First-principles data

1. Ni [Fm-3m]: r²SCAN+rVV10 max. atomic moment 0.81 Bohr magnetons, magnetisation μ0M 0.83 T, abs(P(EF)) 76 %, ferromagnetic stabilization energy relative to the lowest competing magnetic order 92 meV per magnetic atom [measured: ordered moment = 0.62 μB (for Ni, neutron scattering), saturation magnetisation = 0.641 T (0 K)]
2. HfTi4Bi4 [I4/m]: DFT-r2SCAN max. atomic moment 0.88 Bohr magnetons, magnetisation μ0M 0.24 T, abs(P(EF)) 38 %, ferromagnetic stabilization energy relative to the lowest competing magnetic order 7 meV per magnetic atom
3. Be₃₅NbO₃₆ [No. 1]: DFT-r2SCAN max. atomic moment 1.11 Bohr magnetons, magnetisation μ0M 0.00 T, ferromagnetic stabilization energy relative to the lowest competing magnetic order -1 meV per magnetic atom
4. Co₅Au₃ [No. 65]: DFT-r2SCAN max. atomic moment 2.08 Bohr magnetons, magnetisation μ0M 1.06 T, abs(P(EF)) 53 %, ferromagnetic stabilization energy relative to the lowest competing magnetic order 76 meV per magnetic atom
5. Mg₇CoMo₁₆O₃₂ [No. 121]: r²SCAN+U max. atomic moment 2.50 Bohr magnetons, magnetisation μ0M 0.05 T, ferromagnetic stabilization energy relative to the lowest competing magnetic order -211 meV per magnetic atom
6. V₂SiO₅ [No. 141]: DFT-HSE06 max. atomic moment 1.49 Bohr magnetons, magnetisation μ0M 0.00 T, ferromagnetic stabilization energy relative to the lowest competing magnetic order -119 meV per magnetic atom
7. Mo₈Cr [No. 139]: DFT-r2SCAN max. atomic moment 1.34 Bohr magnetons, magnetisation μ0M 0.00 T, abs(P(EF)) 0.00 %, ferromagnetic stabilization energy relative to the lowest competing magnetic order -40 meV per magnetic atom
8. ZnNi₄O₅ [No. 12]: DFT-r2SCAN max. atomic moment 1.59 Bohr magnetons, magnetisation μ0M 0.00 T, ferromagnetic stabilization energy relative to the lowest competing magnetic order -124 meV per magnetic atom
9. Ni₅Cu₄ [No. 139]: DFT-r2SCAN (remark: the magnetic order is undecided) max. atomic moment 0.57 Bohr magnetons, magnetisation μ0M 0.31 T, abs(P(EF)) 65 %, ferromagnetic stabilization energy relative to the lowest competing magnetic order 1 meV per magnetic atom
10. ScZr₄Te₄ [No. 87]: r²SCAN+rVV10 max. atomic moment 0.33 Bohr magnetons, magnetisation μ0M 0.07 T, abs(P(EF)) 3 %
11. Cu(IO3)2 [P21]: r²SCAN+U+rVV10 max. atomic moment 0.74 Bohr magnetons, magnetisation μ0M 0.00 T, ferromagnetic stabilization energy relative to the lowest competing magnetic order -1 meV per magnetic atom
12. MnIn₂₄As₇Te₂₄ [No. 1]: r²SCAN+rVV10 max. atomic moment 3.76 Bohr magnetons, magnetisation μ0M 0.00 T, ferromagnetic stabilization energy relative to the lowest competing magnetic order -21 meV per magnetic atom
13. Y₂Fe₁₄Ga₃C₂ [No. 12]: DFT-r2SCAN max. atomic moment 2.85 Bohr magnetons, magnetisation μ0M 1.44 T, abs(P(EF)) 3 %, ferromagnetic stabilization energy relative to the lowest competing magnetic order 47 meV per magnetic atom
14. MnAl3 [Cmcm]: DFT-r2SCAN max. atomic moment 2.49 Bohr magnetons, magnetisation μ0M 0.00 T, abs(P(EF)) 0.00 %, ferromagnetic stabilization energy relative to the lowest competing magnetic order -101 meV per magnetic atom
15. MnZn₁₅ [No. 187]: DFT-r2SCAN max. atomic moment 3.57 Bohr magnetons, magnetisation μ0M 0.18 T, abs(P(EF)) 23 %, ferromagnetic stabilization energy relative to the lowest competing magnetic order 71 meV per magnetic atom
16. ZrSb [No. 63]: DFT-r2SCAN (remark: the magnetic order is undecided) max. atomic moment 0.08 Bohr magnetons, magnetisation μ0M 0.03 T, abs(P(EF)) 28 %, ferromagnetic stabilization energy relative to the lowest competing magnetic order 0.0 meV per magnetic atom